Computed values

Calculations on a neutral Ga vacancy defect (Vac$_{Ga}$) (site 3 of 3) in ordered In$_{0.25}$Ga$_{0.75}$P in #160 (pure-element reservoirs, 32-atom supercell) with PET-OMat-S (machine-learned potential) yield an E$_{f}$ of 4.04 eV.

With r2SCAN+D3(BJ), we obtain for an ultrathin sheet of WNbS$_{2}$Te$_{2}$ in #8 (1 layer thick) an electronic DOS in a window of about ±0.2 eV centered on the Fermi energy of 0.586 states/eV per atom.

In the lab, SnCa3O (Pm-3m) shows a = 4.827 Å (single crystal, 295 K, single-crystal X-ray diffraction). Calculations on antiperovskite SnCa$_{3}$O with DFT-PBE yield a lattice parameter along the a axis of 4.848 Å, a crystallographic density D$_{x}$ of 3.714 g/cm³, a nearest-neighbor distance averaged over all atoms of 2.625 Å and an average distance between Sn and its 12 nearest neighbours of 3.428 Å.

Experimentally, MnSeO4 (Cmcm) has an ordered moment of 4.76 μB (α, NiSO4 type, for Mn, 5 K, neutron diffraction). Calculations on MnSeO$_{4}$ in #63 with DFT-PBEsol (remark: not the ground state) yield a largest atomic spin magnetic moment of 3.991 Bohr magnetons.